DFT results

Compound; Space group; Case; Method; Remark; Result; measured
Ti2TaNbSi8; Cm; -; LDA; -; D(E) averaged from about 0.4 eV below to about 0.4 eV above EF 0.398 states/eV per atom; -
K2MnF4; I4/mmm; -; LDA; -; largest single-site spin moment (m_max) 4.857 Bohr magnetons; ordered moment = 4.54 μB (K2NiF4 type, single crystal, for Mn, 4.2 K, neutron scattering)
trigonal ordered CdSe₀.₇₅Te₀.₂₅; P3m1; aluminum-on-cadmium substitution (Al_{Cd}) (site 2 of 4), substituted fraction x = 1/16; r²SCAN; -; substitutional energy 0.55 eV; -
tetragonal NaAgAu₂F₈; I422; -; PBEsol+D3(BJ); -; formation energy from the elements -1.39 eV atom⁻¹; -
SnGe2SeTe2; P3m1; (11-20) surface, 6.3 Å film; rSCAN; -; E_vac − E_VBM 4.77 eV; -
rutile SnO2; P42/mnm; (100) surface, 9.5 Å film; HSE06; -; CBM depth below vacuum 6.15 eV; SnO2 (P42/mnm): electron affinity = 4.3 eV
orthorhombic LaTaN₂O; Fmmm; selenium-on-nitrogen substitution (Se_{N}) (6-fold site), substituted fraction x = 1/12; GGA-PBEsol; -; "length of lattice vector a 7.881 Å; lattice parameter b 7.941 Å; lattice parameter c 8.616 Å; ⟨d⟩ from the doped site to its 2 NNs 2.410 Å; volume change per atom 4.319 %"; -
GaAlAsSb; P3m1; neutral Ga-on-Al antisite, 36-atom cell; GGA-PBEsol; -; "average outward breathing displacement of the defect's nearest neighbours 0.004 Å; greatest distance moved by any host atom 0.019 Å"; -
phenacite-type trigermanium tetranitride; -; neutral vacant germanium site (Vac_{Ge}), 42-atom supercell, Ge-rich conditions; GGA-PBE; -; ΔEf 8.76 eV; -
(100) tetragonal Cd₂HgTe₃ surface; I4̄m2; d_slab = 4.7 Å; HSE06@PBE; -; computed minimum direct band gap 2.191 eV; -
orthorhombic plumbous oxide (PbO); Pmn2₁; -; PBE+D3(BJ); -; harmonic mean of the directional hole effective masses 3.256 m_e; -
rhombohedral carbon (C); R3̄m; -; LDA; -; computed energy gap 0.00 eV; C (phase not stated): band gap = 5.2 eV
demicheleite-(I) (bismuth thioiodide); -; -; SevenNet-0+D3(BJ) (machine-learned potential); -; cell volume per atom 29.9 Å³ per atom; volume = 29.62 Å³/atom (diffraction)
(100) tetragonal SrCu₂Sb₂ surface; P4/nmm; d_slab = 9.1 Å; r²SCAN; -; computed energy gap 0.00 eV; bulk SrCu2Sb2 (P4/nmm): band gap = 0 eV (a metal, no gap)
CsRbO6Cl2; R3m; neutral Cl vacancy (site 1 of 2), 30-atom cell; GGA-PBE; -; "M_tot per cell 1.002 Bohr magnetons; largest single-site spin moment (m_max) 0.334 Bohr magnetons"; -
trigonal ordered Mg₀.₅Zn₀.₅O; P3m1; neutral vacant magnesium site (Vac_{Mg}) (site 1 of 3), supercell size: 36 atoms; GGA-PBEsol; doubtful: the moment doesn't fit the electron count, so bands are partly filled on this k-mesh; "M_tot per cell 1.502 Bohr magnetons; largest single-site spin moment (m_max) 0.344 Bohr magnetons"; -
(100) orthorhombic ordered GaP₀.₄As₀.₆ surface; Imm2; d_slab = 7.9 Å; WC; doubtful: it includes the strain energy of another functional's geometry; surface energy 0.77 J/m2; -
monoclinic Li₃Al₂GaO₆; C2/m; neutral gallium-on-aluminum antisite (Ga_{Al}), supercell size: 48 atoms; HSE06@PBE; -; "computed largest eigenvalue gap in the neighborhood of the Fermi level 7.029 eV; computed E_gap (HOMO-LUMO) 7.029 eV"; -
monoclinic titanium trisulphide (TiS₃); P2₁/m; -; CHGNet 0.3.0+D3(BJ) (machine-learned potential); -; cell volume per atom 17.7 Å³ per atom; volume = 18.12 Å³/atom (293 K, diffraction)
1T-TiSe2; P-3m1; -; PET-MAD-S 1.6 (machine-learned potential); doubtful: it includes the strain energy of another functional's geometry; formation energy from the elements -1.29 eV atom⁻¹; -
(110) orthorhombic Fe₃CoB₂ surface; Fmm2; d_slab = 3.6 Å; GGA-PBE; -; WF 4.24 eV; -
tetragonal In₂AlSb₃; I4̄m2; -; HSE06@PBE; -; computed energy gap 0.87 eV; -
Ca2N; R-3m; (11-20) surface, 7.1 Å film; GGA-PBEsol; -; surface energy 0.84 J/m2; -
hexagonal Hf₃As₂S₃; P6̄2m; -; GGA-PBE; -; formation energy from the elements -1.10 eV atom⁻¹; -